With DFT-PBEsol, we obtain for ordered Cd0.8Hg0.2Se [I-4m2, no. 119] (+3% biaxial strain in the (100) plane, other dimensions held) an energy relative to the unstrained cell of 16.26 meV/atom and a mean in-plane stress, positive in tension of 3.050 GPa. With PET-OMat-S (machine-learned potential), we obtain for Al2Mo3Nb3 [R32, no. 155] (-1% biaxial strain in the (0001) plane) a volume of 16.3 Å³ per atom. Calculations on ordered Ba0.5Sr0.5ZrO3 [Imm2, no. 44] with BLYP yield an energy of formation of -3.64 eV per atom. Calculations on LaB6 [Pm-3m] (at 5 GPa) with PET-MAD-S 1.6 (machine-learned potential) (remark: without LO-TO splitting) yield a top optical phonon of 1110 cm⁻¹. Measurements on LaB6 (Pm-3m) at ambient pressure find a highest zone-centre phonon of 1262 cm⁻¹ (single crystal, A1g mode, highest of the Raman-active modes, Raman scattering). Calculations on Cr2SrAs2 [I4/mmm, no. 139] (+1.2% uniaxial strain along [001]) with DFT-PBE yield a density of states within about 0.2 eV of the Fermi level of 0.673 states/eV per atom, a largest spin moment on one atom of 2.468 μB, an energy relative to the unstrained cell of 0.426 meV/atom and a uniaxial stress, positive in tension of 0.626 GPa. Measurements on Cr2SrAs2 (I4/mmm) find an ordered moment of 1.9 μB (for Cr, give or take 0.1, at 12 K, by neutron diffraction, on a polycrystal). With DFT-PBE, we obtain for TaNb2C3 [P-3m1] (+1.6% biaxial strain in the (0001) plane, other dimensions held) a density of states within about 0.2 eV of the Fermi level of 0.359 states/eV per atom, an energy relative to the unstrained cell of 11.67 meV/atom and a mean in-plane stress, positive in tension of 10.90 GPa. Calculations on yellow InI3 (+1.5% biaxial strain in the (001) plane) with r2SCAN+D3(BJ) yield an energy relative to the unstrained cell of 0.603 meV/atom and a mean in-plane stress, positive in tension of 0.154 GPa. Calculations on ordered Cd0.5Zn0.5SiS3 [R3, no. 146] (+2.25% shear strain between [11-20] and [1-100]) with DFT-PBEsol yield a mean distance to the nearest neighbour of 2.276 Å, a shortest distance from Cd to its first shell of neighbours of 2.533 Å and a longest distance from Cd to its first shell of neighbours of 2.539 Å. With DFT-PBEsol, we obtain for alpha-Zn3P2 [P42/nmc, no. 137] (+2% biaxial strain in the (001) plane) a volume of 18.2 Å³ per atom. In the lab, unstrained Zn3P2 (P42/nmc) shows a volume of 18.59 Å³/atom (diffraction). With MACE-MPA-0 (machine-learned potential), we obtain for CuPbO2 [P4/mmm, no. 123] a bulk modulus of 103 GPa. With DFT-r2SCAN, we obtain for Al3P2As [P3m1] (remark: without LO-TO splitting) a top optical phonon of 443 cm⁻¹. With DFT-PBEsol, we obtain for Zr5C2N3 [R-3m] a volume of 12.2 Å³ per atom. With RPBE, we obtain for rocksalt LaP (+2.4% biaxial strain in the (001) plane) a volume of 29.6 Å³ per atom. In experiments on unstrained LaP (Fm-3m), the volume is 27.18 Å³/atom (diffraction). Calculations on CrBr2 [C2/m, no. 12] with r2SCAN+rVV10 (remark: not the ground state) yield a volume of 26.7 Å³ per atom. With DFT-PBE, we obtain for ordered Ga0.5Al0.5N [P3m1, no. 156] a density of 4.623 g/cm³, a mean distance to the nearest neighbour of 1.922 Å, a lattice constant a of 3.172 Å, a lattice constant c of 5.143 Å and a shortest distance from Ga to another atom of 1.951 Å. Calculations on Gd3InP3 [Pnma] with PBE+U yield a largest spin moment on one atom of 6.980 μB. Calculations on a nanosheet of BiAsSe2Te with TPSS yield a computed band gap of 0.99 eV. With GFN1-xTB (tight binding), we obtain for ordered WS1.75Se0.25 [Pm, no. 6] (-1.6% biaxial strain in the (001) plane) an energy relative to the unstrained cell of 6.643 meV/atom and a mean in-plane stress, positive in tension of -3.975 GPa. With SevenNet-0 (machine-learned potential), we obtain for ordered Ba0.5Sr0.5Hf0.5Zr0.5O3 [P4/nmm, no. 129] (+4.5% shear strain between [001] and [110]) an energy relative to the unstrained cell of 0.209 meV/atom and a shear stress of 3.505 GPa. With DFT-PBE, we obtain for ordered Zn0.25Cd0.75Se0.5Te0.5 [P3m1, no. 156] an energy of formation of -0.50 eV per atom. With DFT-PBEsol, we obtain for AlCu2Ag2 [I4mm, no. 107] (-0.8% biaxial strain in the (001) plane) a computed band gap of 0.00 eV. Calculations on a sheet of W2Te3S with DFT-r2SCAN (remark: doubtful) yield an ionization potential of 5.20 eV. With DFT-PBEsol, we obtain for LuSe [P63/mmc, no. 194] (remark: doubtful) an energy relative to the rocksalt structure of 30.31 meV/atom. Calculations on CsYHf2O6 [P4/mmm] with HSE06@PBE yield a computed smallest direct gap of 5.048 eV.